First-principles data

Task: estimate the r²SCAN result for a dilute Ge solute in Hf5BN4 (I4/m).
Answer: heat of solution of Ge 2.26 eV, heat of solution of Ge at saturation 3.72 eV and change of volume by one atom of Ge 15.4 Å³

Task: estimate the r²SCAN result for the (110) surface of Zr8Pd3In (P4/mmm).
Answer: work function 3.88 eV

Task: estimate the G₀W₀@r²SCAN (with r²SCAN's spin-orbit coupling added) result for In2CdGeN4 (I-42m).
Answer: calculated least direct gap by G0W0 with spin-orbit coupling 1.04 eV and calculated excess of the least direct gap over the band gap by G0W0 with spin-orbit coupling 0.00 eV

Q: What does r²SCAN+rVV10 give for Sc2SbSe (Pmmn)?
A: The energy of formation is -1.48 eV/atom.

Task: estimate the HSE result for CdP2 (Pna21).
Answer: calculated least direct gap 2.43 eV and calculated band gap with spin-orbit coupling 2.11 eV
Measurements on CdP2 (P43212) find a band gap of 2.02 eV (single crystal, 293 K).

Q: What does r²SCAN+rVV10 give for α-Ga?
A: The density is 6.12 g/cm³, the cohesive energy is 3.03 eV/atom and the states at Fermi level is 0.154 per eV per atom.
Experiment gives it a density of 5.91 g/cm³ (alpha (A11)) and a cohesive energy of 277 kJ/mol (enthalpy of atomisation).

Task: estimate the the study of adsorption in HSE06+D4 (starting from r²SCAN's structures) result for tetragonal Mo2B(001) surface.
Answer: adsorption energy of H by HSE06+D4 -1.21 eV

Task: estimate the r²SCAN, of the electrons alone, at long wavelengths result for Ruddlesden-Popper SrLa2Al2O7 (I4/mmm).
Answer: refractive index 2.014 and birefringence 0.000

Q: What does r²SCAN give for Ni2ZrSi3 (I4/mmm)?
A: The density is 5.82 g/cm³, the energy above competing phases is -11 meV/atom, the cohesive energy is 5.54 eV/atom and the states at Fermi level is 0.33 per eV per atom.

Task: estimate the r²SCAN+D4 result for HgAs2 (P-3m1).
Answer: calculated least direct gap 1.22 eV

Q: What does r²SCAN give for SnZnTl2Te4(100) surface (I-42m)?
A: The surface energy is 0.19 J/m2.

Task: estimate the r²SCAN+U result for Mn3Ni2O8 (P63mc).
Answer: calculated band gap 2.01 eV

Q: What does r²SCAN+U, scaled to measurement give for CaZnOS (P63mc)?
A: The energy of Mn²⁺'s emission from r2SCAN+U is 2.08 eV.

Task: estimate the r²SCAN+rVV10 result for the (100) surface of In7NbSe20 (P1).
Answer: surface energy 0.24 J/m2

Q: What does r²SCAN give for Ir2Mn (Cmmm) (spin polarization neglected)?
A: The energy of formation is 0.06 eV/atom.

Q: What does r²SCAN give for InZn2Zr2 (Cmmm)?
A: The calculated band gap is 0.00 eV.